Simulation summary

BiSbN2Cl2 (Cmmm) by PBE → volume 20.4 Å^3/atom
RuSrO3 (Imma) by PBEsol → volume 11.9 Å^3/atom; vs expt.: RuSrO3 (Pnma): volume 12.08 Å³/atom (diffraction)
Sn3Si7 (R3m) by r2SCAN → volume 24.3 Å^3/atom
AlInN2 (R-3m) by RPBE → volume 10.9 Å^3/atom